Simulation summary

formula & space group & functional & result & experiment \\
\hline
Lu2InGa & P4/mmm & PBEsol & D_calc 10.05 g/cc; mean nearest-neighbour distance 3.038 Å; unit-cell edge length a 3.328 Å; lattice constant c 7.974 Å; average of the 14 shortest interatomic distances from the Lu site 3.284 Å & - \\
MnPdPtO6 & No. 163 & r2SCAN+rVV10 & D_calc 7.556 g/cc; mean nearest-neighbour distance 1.947 Å; unit-cell edge length a 5.225 Å; lattice constant c 8.412 Å & - \\
TaCl4 & No. 12 & r2SCAN+rVV10 & D_calc 4.457 g/cc; mean nearest-neighbour distance 2.372 Å; unit-cell edge length a 11.72 Å; lattice parameter b 6.753 Å; lattice constant c 8.150 Å; lattice parameter β (conventional cell) 131.8 ° & density 4.32 g/cm³ (monoclinic, X-ray density), a = 11.898, b = 6.775, c = 8.145 Å (diffraction cell quoted from ICSD 402406, on the paper's own axes) \\
CaS2 & No. 33 & HSE06 & D_calc 2.528 g/cc; mean nearest-neighbour distance 2.343 Å; unit-cell edge length a 8.574 Å; lattice parameter b 4.356 Å; lattice constant c 7.331 Å; mean first-shell distance at the S site 2.100 Å & - \\